The (001) surface of PdSbSe (space group P213) (12.6 Å film) was studied in PBE, where its calculated band gap equals 0.00 eV. Experiment gives bulk PdSbSe (phase not stated) a band gap of 0 eV (a metal, no gap).

the tetragonal HfO2 (100) surface (slab thickness = 3.6 Å) was studied in PBEsol, where its surface energy equals 1.05 J/m².

Pb2HfSnO6 (space group Pmm2) was studied in MACE-MPA-0+D3(BJ) (machine-learned potential), where its volume equals 14.1 Å³ per atom.

TiO2 (space group Pnma) was studied in PBEsol, where its volume equals 16.5 Å³ per atom. In experiments on TiO2 (P42/mnm), the volume is 10.40 Å³/atom (diffraction).

the Cr7W6 (10-11) surface (space group R-3m) (slab thickness = 4.1 Å) was studied in PET-OMat-S (machine-learned potential), where its surface energy equals 3.33 J/m².

Within PBEsol, L12 Ni3Pt (space group Pm-3m) (remark: doubtful: it includes the strain energy of another functional's geometry) is found to have an energy of formation of -0.05 eV per atom.

Within PBE, the MnP-type ZrTe (010) surface (slab thickness = 7.6 Å) is found to have a mean distance to the nearest neighbour of 2.827 Å, a distance between the film's outermost nuclei of 6.323 Å and a shortest distance between two atoms of 2.792 Å.

the Ag (001) surface (slab thickness = 12.2 Å) was studied in PBEsol, where its mean distance to the nearest neighbour equals 2.846 Å, its distance between the film's outermost nuclei equals 10.05 Å and its shortest distance between two atoms equals 2.838 Å.

A neutral Ga vacancy (site 1 of 2) in Ga3AlSb4 (space group Pmm2) (32-atom cell) was studied in LDA, where its mean outward shift of the defect site's first shell of neighbours equals -0.382 Å and its largest shift of a host atom equals 0.392 Å.

Within PBE, the orthorhombic VCrO4 (110) surface (slab thickness = 4.6 Å) is found to have a mean distance to the nearest neighbour of 1.803 Å, a distance between the film's outermost nuclei of 2.174 Å and a shortest distance between two atoms of 1.725 Å.

rhombohedral SnCdO3 was studied in PBE0@PBE, where its calculated band gap equals 3.40 eV. In experiments on SnCdO3 (R-3), the band gap is 3.07 eV (ilmenite).

Within AM05, a neutral Co vacancy (12-fold site) in Al5Co2 (space group P6_3/mmc) (28 atoms/cell) is found to have a density of states within about 0.4 eV of the Fermi level of 0.308 states/eV per atom.